* CaTiN2 [Pmmn], no spin: r2SCAN meta-GGA computed bandgap 1.09 eV
* CuHgPS$_4$ [#82]: r2SCAN meta-GGA electronic dielectric permittivity ε$_{el}$ (r2SCAN meta-GGA) 7.17
* CaFe$_3$Ti$_4$O$_{12}$ [#204]: r²SCAN+U (remark: the magnetic order is undecided) maximum on-site magnetic moment 3.42 Bohr magnetons, saturation magnetisation μ_0M_s 0.67 T, lowest energy among non-FM spin configurations, referenced to FM 0.0 meV per magnetic atom; vs lab value: ordered moment 3.78 μB (for Fe, 1.5 K, neutron powder diffraction)
* NiFe2F6 [P42/mnm]: r²SCAN+U computed bandgap 2.85 eV
* orthorhombic beryllium silicon nitride [#33]: r²SCAN+rVV10 shear modulus μ 188 GPa, Young's modulus of elasticity 447 GPa
* GdLuGe [Pnma]: r2SCAN meta-GGA maximum on-site magnetic moment 7.51 Bohr magnetons, saturation magnetisation μ_0M_s 1.38 T, magnitude of the spin polarisation P at the Fermi energy 41 %, lowest energy among non-FM spin configurations, referenced to FM 70 meV per magnetic atom
* Al$_3$Cr$_2$V$_3$O$_{12}$ [#146]: r²SCAN+U bulk elastic modulus 238 GPa
* BaLu$_2$F$_8$ [#12]: an estimate of Eu²⁺'s light (r²SCAN+U ΔSCF and a learned potential's force constants) estimated Stokes shift of divalent europium luminescence 0.09 eV, est. emission FWHM (Eu²⁺, 300 K) 117 meV